Al2PN, sheet by RPBE -> electron affinity (EA) 3.62 eV
InGaPSb [R3m, rhombohedral], (11-20) face, 8.5 Å film by PBE+D3 -> electron affinity (EA) 3.90 eV
ordered Sr0.5Ca0.5Te [P4/mmm, tetragonal], (110) face, 9.7 Å film by HSE06@PBE -> electron affinity (EA) 2.26 eV
ordered Mg0.5Zn0.5O [P3m1, trigonal], (11-20) face, 8.2 Å film by DFT-PBE -> electron affinity (EA) 3.67 eV
ordered AlSe0.5S0.5, V_Se (q = 0) in a sheet, 36-atom cell by DFT-PBEsol (remark: doubtful) -> electron affinity (EA) 4.37 eV
orthorhombic zinc silicon nitride, (100) face, 7.9 Å film by DFT-PBE -> electron affinity (EA) 3.47 eV
alpha-SnSe [Pnma], sheet, 1 layer by HSE06@PBE (remark: doubtful: differences from other cells or methods may come from unequal k-meshes, smearings or other settings) -> electron affinity (EA) 3.22 eV [measured: SnSe (orthorhombic (GeS-type, Pnma)): electron affinity = 4.03 eV ((100) face, photoemission plus optical absorption)]
Mg3ICl5 [P31m, trigonal], sheet, 1 layer by r²SCAN+rVV10 -> electron affinity (EA) 1.71 eV